PBE gives Mn$_2$PBr (R$\bar{3}$m) (remark: not the ground state) a density of states N(E) averaged over approximately E$_F$ ± 0.2 eV of 0.615 states/eV per atom, an average band velocity magnitude at E$_F$ of 2.610 10⁵ m/s, a near-E$_F$ spin polarization of -20.16 % and a maximum atom-resolved spin moment of 2.737 μ_B.
rev-vdW-DF2 predicts that nickel phosphorus triselenide (NiPSe$_3$) (R3) (-0.75% biaxial strain parallel to (0001)) (remark: doubtful: the gap is so narrow that the bands may be inverted) has a hole effective mass (harmonic mean over directions) of 0.841 m0.
r2SCAN gives PtCu$_3$ intermetallic (Pm$\bar{3}$m) a heat of formation of -0.16 eV/atom. In the lab, it shows a formation enthalpy of -43.19 kJ/mol, or -0.1119 eV/atom (powder, direct synthesis calorimetry).
r2SCAN gives In$_2$ScAlN$_4$ (indium scandium aluminum nitride) (R3m) (+1% biaxial strain parallel to (0001)) a calculated minimum direct band gap of 2.143 eV.
BLYP predicts that Y$_2$BiSbO$_7$ (Imma) (remark: doubtful: it includes the strain energy of another functional's geometry) has a heat of formation of -2.47 eV/atom.
GW (G₀W₀@PBE) predicts that wurtzite indium phosphide has a calculated minimum direct band gap of 0.961 eV. As measured, InP (P63mc) has a band gap of 1.42 eV (nanostructure, 300 K, photoluminescence).
LAK gives LaRh$_2$As$_2$ (lanthanum rhodium arsenide) (P4/nmm) (+1.5% biaxial strain parallel to (001), zero out-of-plane strain) a density of states N(E) averaged over approximately E$_F$ ± 0.2 eV of 0.679 states/eV per atom.
PBEsol gives Co$_2$CuPtAl$_4$ intermetallic (P1) (under uniaxial strain of -0.8% in the [001] direction) a density of states N(E) averaged over approximately E$_F$ ± 0.2 eV of 0.685 states/eV per atom, an E(ε) − E(0) of 0.488 meV atom⁻¹ and a uniaxial normal stress (compression negative) of -1.563 GPa.
SevenNet-l3i5 (machine-learned potential) predicts that In2AuSb3 (P-3m1) has an average volume per atom of 28.0 Å³ per atom.
PBEsol predicts that Cs$_2$AuBiBr$_6$ (cesium gold bismuth bromide) (P4/mmm) (at a pressure of 2 GPa) (remark: doubtful) has a density of states N(E) averaged over approximately E$_F$ ± 0.2 eV of 0.150 states/eV per atom.
LDA predicts that PdPtSn$_2$ intermetallic (Pmn2$_1$) (remark: doubtful: it includes the strain energy of another functional's geometry) has a heat of formation of -0.56 eV/atom.
HSE06@PBE predicts that Cd3SeTe2 (Imm2) (+0.75% biaxial strain in the (001) plane) has a calculated band gap of 1.28 eV.
MACE-MPA-0+D3(BJ) (machine-learned potential) gives ordered In$_{0.25}$Ga$_{0.75}$Te (P3m1) (+3% biaxial strain parallel to (0001), zero out-of-plane strain) an E(ε) − E(0) of 13.96 meV atom⁻¹ and an average in-plane stress (tensile positive) of 2.247 GPa.
PET-OMAD-S (machine-learned potential) predicts that Na$_4$Au$_2$CTe (Amm2) has a heat of formation of -0.03 eV/atom.
PBE+D3(BJ) predicts that ordered Sn$_{0.5}$Si$_{0.5}$O$_2$ (I$\bar{4}$) (+1% biaxial strain parallel to (110)) has an average volume per atom of 17.5 Å³ per atom.
CHGNet 0.3.0 (machine-learned potential) predicts that CoCdZn$_4$O$_6$ (cobalt cadmium zinc oxide) (R3) has a bulk modulus B$_0$ of 106 GPa.
PBEsol gives body-centered cubic tungsten an average band velocity magnitude at E$_F$ of 8.128 10⁵ m/s.
r2SCAN predicts that ordered In$_{0.75}$Al$_{0.25}$N (Pm) (-1.5% biaxial strain parallel to (100)) has a conduction-band effective mass of 0.11 m0.
GFN1-xTB (tight binding) gives In4PAs2Sb (Pmm2) (remark: without LO-TO splitting) a maximum zone-center phonon frequency (no LO-TO splitting) of 326 cm^-1.
MACE-MPA-0 (machine-learned potential) predicts that HfZrCoP (hafnium zirconium cobalt phosphide) (P2$_1$/m) has an average volume per atom of 16.3 Å³ per atom.
r2SCAN predicts that BaSrZr$_2$O$_6$ (barium strontium zirconium oxide) (Pmm2) (+0.75% biaxial strain parallel to (001)) has a lattice constant a of 4.207 angstrom, a b of 8.412 angstrom, a c of 4.162 angstrom, a D$_{calc}$ of 5.675 g/cm3, a mean NN distance of 2.250 angstrom and a min. O–1NN distance of 2.070 angstrom.
PBEsol predicts that NaPF$_4$ (Cmcm) has an average volume per atom of 15.5 Å³ per atom.
PBE predicts that FeNiB$_2$ (iron nickel boride) (Pmc2$_1$) has a distance from nickel to the furthest atom in its first coordination sphere of 2.174 angstrom.
PBE predicts that BiAl3O6 (Cm) (remark: doubtful) has a hole effective mass (harmonic mean over directions) of 3.269 m0.
PBEsol predicts that Os$_2$FeSn intermetallic (Fm$\bar{3}$m) has a density of states N(E) averaged over approximately E$_F$ ± 0.2 eV of 0.852 states/eV per atom, an average band velocity magnitude at E$_F$ of 3.133 10⁵ m/s, a near-E$_F$ spin polarization of 30.70 % and a maximum atom-resolved spin moment of 3.066 μ_B.
GW (G₀W₀@PBE) gives h-BN-type magnesium oxide (wurtzite starting geometry) a calculated band gap of 5.84 eV. In experiments on MgO (NaCl type, Fm-3m), the band gap is 8.0 eV.
PBE gives MgZnAl$_4$O$_8$ (magnesium zinc aluminum oxide) (F$\bar{4}$3m) (+3.6% biaxial strain parallel to (001)) a D$_{calc}$ of 3.844 g/cm3, a mean NN distance of 1.920 angstrom, a min. O–1NN distance of 1.906 angstrom, a distance from oxygen to the furthest atom in its first coordination sphere of 2.001 angstrom and a strain along the (001) plane normal of -3.928 %.
MACE-MPA-0 (machine-learned potential) predicts that Y$_2$SnSiO$_7$ (Cm) has a heat of formation of -2.97 eV/atom.
PBEsol predicts that MnFeNi$_6$ intermetallic (Cmmm) (+3% biaxial strain parallel to (001)) has a density of states N(E) averaged over approximately E$_F$ ± 0.4 eV of 0.857 states/eV per atom, a near-E$_F$ spin polarization of -23.10 %, a maximum atom-resolved spin moment of 3.175 μ_B, an E(ε) − E(0) of 14.80 meV atom⁻¹ and an average in-plane stress (tensile positive) of 6.885 GPa.
r2SCAN gives MoRu2Al (Fm-3m) (on the lattice of TaRu2Al) a density of states N(E) averaged over approximately E$_F$ ± 0.2 eV of 0.994 states/eV per atom and an average band velocity magnitude at E$_F$ of 2.369 10⁵ m/s.
PW91 predicts that NaMgHBr$_2$ (Pmmm) has a conduction-band effective mass of 0.38 m0.
LDA predicts that Ba3PbO (Pm-3m) (on the lattice of Sr3PbO) has a ν$_{VRH}$ of 0.302, a longitudinal wave velocity of the polycrystalline aggregate of 4.092 km s⁻¹, an aggregate shear-wave velocity V$_S$ of 2.180 km s⁻¹ and a Debye temperature from elastic constants of 244.9 K.